DFT results

tetragonal Cu2Ga (No. 139) by r2SCAN+rVV10 -> volume 12.4 Å³/atom
orthorhombic NbFeO4 (No. 63), in the FeVO4 lattice by PBEsol -> DOS within ~0.4 eV of EF 0.431 states/eV per atom, spin polarization near the Fermi level -23.18 %, largest atomic spin magnetic moment 3.543 Bohr magnetons
orthorhombic InGa3N4 (No. 38) by HSE06@PBE -> calculated bandgap energy 1.93 eV; vs measured: InGa3N4 (alloy, P63mc): band gap = 2.55 eV (film, 105 nm, 295 K, optical transmission)
monoclinic Ga2AlScO6 (No. 8) by MACE-MPA-0 (machine-learned potential) (remark: without LO-TO splitting) -> ω_max(Γ) 727 cm⁻¹
perovskite RbMnF3 (Pm-3m) by HSEsol -> net magnetization 0.00 μB/atom
rhombohedral Fe2BiTiO6 (No. 146), under biaxial strain of +2% in the (0001) plane, other dimensions fixed by PBEsol -> DOS within ~0.2 eV of EF 0.788 states/eV per atom, spin polarization near the Fermi level 23.35 %, largest atomic spin magnetic moment 3.593 Bohr magnetons, avg. in-plane stress (+ = tension) 7.377 GPa
hexagonal Be3Na2S4 (No. 187), -1.2% isotropic strain within the (0001) plane by PBEsol -> out-of-plane strain normal to (0001) 0.603 %
monoclinic NbBiSe4 (No. 10), +4.5% isotropic strain within the (100) plane by PBE+D3(BJ) -> DOS within ~0.2 eV of EF 0.231 states/eV per atom, E_strain 32.74 meV per atom, avg. in-plane stress (+ = tension) 4.505 GPa
CSi3 (P-4m2) by PET-OMAD-S (machine-learned potential) -> Voigt–Reuss–Hill shear modulus 74.65 GPa, isotropic Young's modulus in the Voigt–Reuss–Hill (VRH) scheme 187.7 GPa, second-order elastic constant C11 198.4 GPa, second-order elastic constant C12 68.83 GPa, second-order elastic constant C13 99.03 GPa, second-order elastic constant C33 246.0 GPa
ZnIn2S4, sheet by r2SCAN (remark: doubtful) -> work function φ 6.73 eV
Si3As4 (P63/m) by r2SCAN -> volume 24.8 Å³/atom
B2NP (R3m), +2% biaxial strain in the (0001) plane by GFN1-xTB (tight binding) -> E_strain 10.09 meV per atom, avg. in-plane stress (+ = tension) 8.899 GPa
cubic BiPbGeTaO6 (No. 216) by PET-OMat-S (machine-learned potential) -> lowest zone-center optical phonon frequency (negative if imaginary) -236.5 cm⁻¹
rhombohedral ZnPbSe2 (No. 160) by PBE -> effective mass of electrons 0.48 m0
SiGe (Cm), +3.6% biaxial strain in the (001) plane by GFN1-xTB (tight binding) -> E_strain 23.33 meV per atom, avg. in-plane stress (+ = tension) 4.279 GPa
wurtzite CdTe by PBE (remark: without LO-TO splitting) -> ω_max(Γ) 135 cm⁻¹; vs measured: CdTe (F-43m): highest zone-centre phonon = 141 cm⁻¹ (Raman scattering)